compound & space group & system & functional & calculated largest energy gap near the Fermi level [eV] & calculated HOMO-LUMO gap [eV] & measured \\
\hline
rhombohedral ScInAl2S6 & No. 146 & - & LDA & 1.795 & 1.795 & - \\
monoclinic ordered W0.5Mo0.5SSe & No. 6 & neutral sulfur-on-selenium antisite (SSe) (site 4 of 4), supercell of 24 atoms & HSE06@PBE & 1.312 & 1.312 & W0.5Mo0.5SSe (alloy, P63/mmc): optical gap = 1.74 eV (nanostructure, UV-Vis absorbance) \\
trigonal PbSiC2 & No. 156 & - & HSE06 & 0.783 & 0.783 & - \\
monoclinic ordered In0.2Al0.8P0.6As0.4 & No. 8 & neutral phosphorus vacancy (VP) (site 3 of 3), supercell of 30 atoms & HSE06 & 0.948 & 0.000 & - \\
alpha-quartz SiO2 & No. 154 & neutral interstitial oxygen (O_{i}), supercell of 27 atoms & HSE06@PBE & 7.109 & 7.109 & undoped SiO2 (quartz, P3121): band gap = 9.0 eV (approximate) \\
rhombohedral GaAlO3 & No. 148 & neutral aluminum-on-gallium antisite (AlGa), supercell of 40 atoms & HSE06@PBE & 5.980 & 5.980 & GaAlO3 (alloy, R-3c): band gap = 6.45 eV (film, XPS energy-loss onset) \\
tetragonal ordered Hf0.25Zr0.25Ti0.5O2 & No. 119 & neutral hafnium-on-titanium antisite (HfTi) (site 2 of 2), supercell of 36 atoms & HSE06 & 5.314 & 5.314 & - \\
ZnS & R3m & Cl substituting for S (site 1 of 3), 1 in 12 & LDA & 2.020 & 0.000 & undoped ZnS (phase not stated): band gap = 3.66 eV (300 K) \\